Simulation summary

Experiment gives NbO(PO4) (Pnma) a volume of 14.25 Å³/atom (diffraction). orthorhombic NbO(PO4) (space group Pnma) was studied in r²SCAN, where its average volume per atom equals 15 Å^3/atom.

Ca2Cd15Al2Si6O32 (space group P-1) was studied in r²SCAN, where its average volume per atom equals 13 Å^3/atom.